Simulation summary

formula & space group & case & theory & average volume per atom [Å³ per atom] & lab value \\
\hline
MnCoNi6 & C2/m & - & PBE & 11.2 & - \\
TiNbGe$_2$Si$_2$ & F222 & - & PET-OMAD-S (machine-learned potential) & 14.9 & - \\
AuAgZn$_2$ & Fm$\bar{3}$m & - & r²SCAN+D3(BJ) & 15.3 & volume = 15.60 Å³/atom (diffraction) \\
VTiSi$_4$ & Amm2 & - & LDA & 13.1 & - \\
InGa$_5$N$_6$ & Cm & - & GFN1-xTB (tight binding) & 13.6 & - \\
fcc Au & - & +0.8% uniaxial deformation along [001] & EAM (force field) & 16.9 & unstrained Au (Fm-3m): volume = 16.96 Å³/atom (diffraction) \\
GeSi3 & P-4m2 & -1% biaxial strain in the (100) plane & Tersoff (force field) & 20.4 & - \\
ordered Si$_{0.5}$Ge$_{0.5}$ & P6$_3$/mmc & - & AM05 & 17.8 & - \\
Ga3AlN4 & P-43m & -0.5% uniaxial strain along [111] & GFN1-xTB (tight binding) & 12.7 & - \\
ordered Ba$_{0.5}$Sr$_{0.5}$TiO$_3$ & Fm$\bar{3}$m & -1.6% uniaxial deformation along [001] & PET-OMat-S (machine-learned potential) & 12.6 & - \\
Ag2CuBi & P3m1 & at 2.5 GPa & r2SCAN & 19.4 & - \\
bcc In & - & - & rSCAN & 26.5 & In (I4/mmm): volume = 26.02 Å³/atom (diffraction) \\
full-Heusler NbFe$_2$Al & Fm$\bar{3}$m & biaxially strained by +1.5% in the (001) plane & PET-OMat-S (machine-learned potential) & 13.2 & - \\
CsCl-type MgAu & - & at a pressure of 15 GPa & PBEsol & 15.3 & MgAu (Pm-3m) at ambient pressure: volume = 17.48 Å³/atom (diffraction) \\
GeZrN$_2$ & P$\bar{6}$m2 & - & PBEsol & 12.4 & - \\
ordered Cd$_{0.25}$Zn$_{0.75}$Se$_{0.25}$Te$_{0.75}$ & P3m1 & at a pressure of 3 GPa & PET-OMat-S (machine-learned potential) & 27.9 & - \\
Y$_5$Co$_2$In$_4$ & Pbam & - & PBE & 23.4 & - \\
ordered MgS$_{0.5}$Se$_{0.5}$ & R$\bar{3}$m & biaxially strained by -1.2% in the (11$\bar{2}$0) plane & PET-OMat-S (machine-learned potential) & 19.0 & - \\
YScAlN$_3$ & Amm2 & at a pressure of 4 GPa & PBEsol & 11.5 & - \\
ordered ZnS$_{0.5}$Se$_{0.5}$ & P3m1 & +3% uniaxial deformation along [11$\bar{2}$0] & AM05 & 21.2 & - \\
Na$_2$ZnSi$_2$O$_6$ & Fdd2 & +1.5% uniaxial deformation along [010] & PBE & 13.5 & unstrained Na2ZnSi2O6 (Fdd2): volume = 12.87 Å³/atom (diffraction) \\
Mg$_2$Sn$_2$As$_3$ & R3m & biaxially strained by -2% in the (10$\bar{1}$0) plane & PBE & 23.4 & - \\
vacancy-ordered double perovskite Cs$_2$SnCl$_6$ & Fm$\bar{3}$m & - & PBE & 34.4 & volume = 30.78 Å³/atom (diffraction) \\
Na$_2$Mg$_2$CSe & Pmm2 & - & SevenNet-l3i5 (machine-learned potential) & 22.2 & - \\
ordered Cd$_{0.5}$Mg$_{0.5}$CS$_3$ & R$\bar{3}$ & biaxially strained by +1% in the (0001) plane & PBE & 19.9 & - \\
NiAgAl$_2$ & R3m & - & PBEsol & 14.5 & - \\
Hf7CN6 & R-3m & +2% biaxial strain in the (0001) plane & r2SCAN & 11.9 & - \\
ordered W$_{0.25}$Mo$_{0.75}$Se$_2$ & Pmm2 & - & optB88-vdW & 21.4 & - \\
ordered CdSe$_{0.5}$Te$_{0.5}$ & Cm & biaxially strained by -2% in the (001) plane & bond-order (force field) & 29.9 & - \\
Ga$_3$PSb$_2$ & P3m1 & - & PET-MAD-S 1.6 (machine-learned potential) & 25.9 & - \\
HfNbCN & P3m1 & - & PET-OMAD-S (machine-learned potential) & 11.6 & - \\
ordered Sn$_{0.25}$Ge$_{0.25}$Si$_{0.5}$O$_2$ & Cmm2 & biaxially strained by -1.6% in the (100) plane & PBEsol & 9.0 & - \\